Calculated properties

| crystal | symmetry | measured | functional | remark | formation energy [eV per atom] |
|---|---|---|---|---|---|
| HfZr3S8 | Cmmm | - | MACE-MPA-0 (machine-learned potential) | doubtful: it relaxed to a cell whose proportions differ from the given one's by over 8% | -1.28 |
| Pb2ZrSiO6 | Amm2 | - | MACE-MPA-0 (machine-learned potential) | - | -2.39 |
| Cr2MnB | Pnma | - | DFT (PBE) | - | -0.18 |
| HfTi3Si4 | Pmm2 | - | LAK | doubtful: it includes the strain energy of another functional's geometry | -0.38 |
| Hg2Zn5S6Se | R3m | - | SevenNet-l3i5 (machine-learned potential) | - | -0.58 |
| AuAlCl4 | C2/m | - | DFT (LDA) | doubtful: it includes the strain energy of another functional's geometry | -1.07 |
| Ba2Ag2CSe | P-6m2 | - | PET-MAD-S 1.6 (machine-learned potential) | - | -0.18 |
| CoCu3 | Pmm2 | - | vdW-DF | doubtful: it includes the strain energy of another functional's geometry | 0.19 |
| GeBi2Se2Te2 | I-4m2 | - | SCAN | doubtful: it includes the strain energy of another functional's geometry | -0.05 |
| Zr2WMoN4 | Cm | - | DFT (LDA) | doubtful: it includes the strain energy of another functional's geometry | -1.26 |
| NiPt | P2 | NiPt (P4/mmm): formation enthalpy = -19 kJ/mol, or -0.096 eV/atom (298 K, calorimetry) | DFT (LDA) | doubtful: it includes the strain energy of another functional's geometry | 0.01 |
| VSiC2 | P3m1 | - | RPBE | doubtful: it includes the strain energy of another functional's geometry | 0.00 |